Simulation summary

[GGA-PBEsol] Mg7In2 (P-31m), neutral H interstitial, 27-atom cell: near-Fermi-level density of states (DOS, window half-width ≈ 0.4 eV) = 0.393 states/eV per atom
[GGA-PBEsol] CoPd (P-6m2): near-Fermi-level density of states (DOS, window half-width ≈ 0.4 eV) = 1.090 states/eV per atom, spin polarization P close to the Fermi level = -60.97 %, maximum local spin moment = 2.030 μB; vs measured: CoPd (alloy, Fm-3m): ordered moment 2 μB (for Co, neutron diffuse scattering)
[r²SCAN] tetragonal CuCo₈ (I4/mmm, tetragonal): near-Fermi-level density of states (DOS, window half-width ≈ 0.4 eV) = 0.764 states/eV per atom, spin polarization P close to the Fermi level = -65.42 %, maximum local spin moment = 1.904 μB
[PBEsol+SOC] cubic Cu₂Ti (Fd3̄m, cubic): near-Fermi-level density of states (DOS, window half-width ≈ 0.4 eV) = 1.139 states/eV per atom, maximum local spin moment = 1.161 μB, maximum absolute local orbital moment = 0.014 μB